Computed values

Calculations on the (001) face of orthorhombic strontium zirconate (No. 62) (5.8 Å film) with GGA-PBEsol yield an ionization potential of 5.39 eV.

Calculations on the (110) face of orthorhombic SnSSe (No. 74) (10.6 Å film) with GGA-PBEsol yield an ionization potential of 5.82 eV.

Calculations on a two-dimensional crystal of monoclinic Mo2Se3Te (No. 8) (2 layers) with GGA-PBE (remark: doubtful) yield an ionization potential of 4.53 eV.

With GGA-PBEsol, we obtain for the (100) face of tetragonal K2Na3Cl5 (No. 139) (4.2 Å film) an ionization potential of 6.29 eV.

Calculations on the (11-20) face of rhombohedral PbCdTe2 (No. 166) (4.5 Å film) with DFT-LDA yield an ionization potential of 5.11 eV.

Calculations on the (110) surface of zinc-blende GaAs (F-43m) (16.3 Å film) with PBE0@PBE yield an ionization potential of 5.61 eV. When the (110) surface of GaAs (F-43m) is measured, the ionisation energy is 5.47 eV ((110) face).

Calculations on the (10-10) surface of wurtzite MgSe (P63mc) (14.6 Å film) with PBE+D3(BJ) yield an ionization potential of 6.21 eV.

With GGA-PBE, we obtain for a two-dimensional crystal of BiSbSe2Te an ionization potential of 5.66 eV.